Computed values

Formula & Space group & System & Method & Remark & Result & lab value \\
\hline
VP & - & (10-10) surface slab, thickness ≈ 8 Å, S substituted for the outermost P & DFT (LDA) & - & density of states N(E) averaged over approximately EF ± 0.2 eV 1.046 states/eV per atom; largest local spin magnetic moment μ_spin 0.000 Bohr magnetons & - \\
TaAg & P4/nmm & (001) surface, 18.1 Å film & DFT (PBEsol) & - & density of states N(E) averaged over approximately EF ± 0.2 eV 1.060 states/eV per atom & - \\
W4GaS8 & F-43m & (001) surface, 4.9 Å film & PW91 & - & density of states N(E) averaged over approximately EF ± 0.2 eV 0.406 states/eV per atom & - \\
CdSiSeTe2 & R3m & - & DFT (LDA) & - & density of states N(E) averaged over approximately EF ± 0.2 eV 0.370 states/eV per atom & - \\
face-centered cubic Ru & - & (110) surface, thickness t = 9.3 Å & DFT (PBEsol) & - & density of states N(E) averaged over approximately EF ± 0.2 eV 1.334 states/eV per atom & - \\
WTe2 & Pmn21 & two-dimensional crystal, layer count 2 & PBE+D3(BJ) & - & density of states N(E) averaged over approximately EF ± 0.2 eV 0.193 states/eV per atom & - \\
TiGa3 & Pm-3m & (111) surface, 9.1 Å film & WC & - & density of states N(E) averaged over approximately EF ± 0.2 eV 0.374 states/eV per atom & - \\
MnGaGe & P4/nmm & (100) surface, thickness t = 3.9 Å & DFT (PBE) & - & density of states N(E) averaged over approximately EF ± 0.2 eV 0.626 states/eV per atom; largest local spin magnetic moment μ_spin 3.063 Bohr magnetons & - \\
Mn2AlB2 MAB phase & - & - & DFT (PBEsol) & - & density of states N(E) averaged over approximately EF ± 0.2 eV 0.549 states/eV per atom; spin polarization near the Fermi level 16.63 %; largest local spin magnetic moment μ_spin 0.332 Bohr magnetons & ordered moment = 0.71 μB (for Mn, 1.6 K, neutron powder diffraction) \\
BaTl2 & P63/mmc & - & DFT (PBEsol) & doubtful & density of states N(E) averaged over approximately EF ± 0.2 eV 0.182 states/eV per atom & - \\
AuAgSn2 & - & (10-10) film, about 7 Å thick & PBE+D3 & - & density of states N(E) averaged over approximately EF ± 0.2 eV 0.554 states/eV per atom & - \\
BaAgNiP2 & I-4m2 & (100) surface, thickness t = 4.1 Å & DFT (PBEsol) & - & density of states N(E) averaged over approximately EF ± 0.2 eV 0.700 states/eV per atom & - \\